At the r2SCAN meta-GGA level, orthorhombic TiPd5 (Cmmm, No. 65) shows a ΔH_f of -0.5 eV/atom.
At the rev-vdW-DF2 level, orthorhombic CClF3 (Cmc2_1, No. 36) shows a ΔH_f of -1.5 eV/atom.
At the r2SCAN meta-GGA level, cubic Ba2MgTeO6 (Fm-3m, No. 225) shows a ΔH_f of -2.5 eV/atom.
At the r2SCAN meta-GGA level, LaIr2Si2N (I4/mmm) shows a ΔH_f of -1.3 eV/atom.
According to r²SCAN+D4, rhombohedral Cu2ZrBr6 (R-3, No. 148) has a ΔH_f of -1.0 eV/atom.
At the r2SCAN meta-GGA level, tetragonal RaSr4 (I4/m, No. 87) shows a ΔH_f of 0.0 eV/atom.
At the r2SCAN meta-GGA level, triclinic Rb3Lu2(AsO4)3 (P-1, No. 2) shows a ΔH_f of -2.3 eV/atom.
According to r2SCAN meta-GGA, Heusler DyPd2In has a ΔH_f of -0.9 eV/atom.
According to r²SCAN+rVV10, orthorhombic BaCu2SnTe4 (Ama2, No. 40) has a ΔH_f of -0.6 eV/atom.
According to r2SCAN meta-GGA, Zr2Tc (Cmcm) has a ΔH_f of -0.3 eV/atom.
According to r²SCAN+rVV10, ScHBr (R-3m) has a ΔH_f of -1.3 eV/atom.
According to PBE0, monoclinic CdV2O6 (C2/m, No. 12) has a ΔH_f of -2.2 eV/atom.
At the r²SCAN+rVV10 level, orthorhombic NbPS (Immm, No. 71) shows a ΔH_f of -1.0 eV/atom.
At the r²SCAN+rVV10 level, rhombohedral TlI3 (R-3m, No. 166) shows a ΔH_f of -0.3 eV/atom.
At the r²SCAN+rVV10 level, orthorhombic Cs2AgI5 (Pmm2, No. 25) shows a ΔH_f of -0.9 eV/atom.
According to DFT (PBEsol), rhombohedral Li2CaCu2As2 (R-3m, No. 166) has a ΔH_f of -0.7 eV/atom.
At the r²SCAN+rVV10 level, BiI3 (P6322) shows a ΔH_f of -0.4 eV/atom. As measured, BiI3 (R-3) has a formation enthalpy of -150.6 kJ/mol (298 K).
At the r²SCAN+rVV10 level, trigonal PdHfTe2 (P3m1, No. 156) shows a ΔH_f of -0.8 eV/atom.
At the r²SCAN+rVV10 level, Sr2GeS4 (P21) shows a ΔH_f of -1.7 eV/atom.
According to r2SCAN meta-GGA, CrAl4 (Im-3m) (no spin) has a ΔH_f of 0.1 eV/atom. Experimentally, CrAl4 (ε) has a formation enthalpy of -85.9 kJ/mol.
According to r2SCAN meta-GGA, trigonal Zr2In2Pb5C (P-3m1, No. 164) has a ΔH_f of -0.3 eV/atom.
According to HSE06+D3, KNH2 (P21/m) has a ΔH_f of -0.4 eV/atom. In experiments on KNH2 (P21/m), the formation enthalpy is -28.3 kcal/mol, or -0.307 eV/atom (298 K).
According to rev-vdW-DF2, trigonal Zr2BBr2 (P-3m1, No. 164) has a ΔH_f of -1.2 eV/atom.
According to r2SCAN meta-GGA, post-perovskite CaPtO3 has a ΔH_f of -1.8 eV/atom.
According to HSE06+D3, orthorhombic MgCuAs (Pnma, No. 62) has a ΔH_f of -0.5 eV/atom.
According to r2SCAN meta-GGA, CaSc2S4 (Pnma) has a ΔH_f of -2.3 eV/atom.
According to HSE06+D3, hexagonal PbI2 (P6_3/mmc, No. 194) has a ΔH_f of -0.6 eV/atom. In the lab, PbI2 (P-3m1) shows a formation enthalpy of -175.5 kJ/mol (standard enthalpy quoted from a thermochemical table).
According to r2SCAN meta-GGA, cubic Cd2Ta2O7 (Fd-3m, No. 227) has a ΔH_f of -2.5 eV/atom.
According to r2SCAN meta-GGA, tetragonal Sr2MnSi2O7 (P-42_1m, No. 113) has a ΔH_f of -3.1 eV/atom.
According to r2SCAN meta-GGA, rhombohedral AuGeTe2 (R-3m, No. 166) has a ΔH_f of 0.0 eV/atom.
At the r2SCAN meta-GGA level, cubic Ca4Rh6TlP6 (Im-3m, No. 229) shows a ΔH_f of -1.0 eV/atom.
At the r2SCAN meta-GGA level, beta-CdP2 (P4_32_12, No. 96) shows a ΔH_f of -0.2 eV/atom.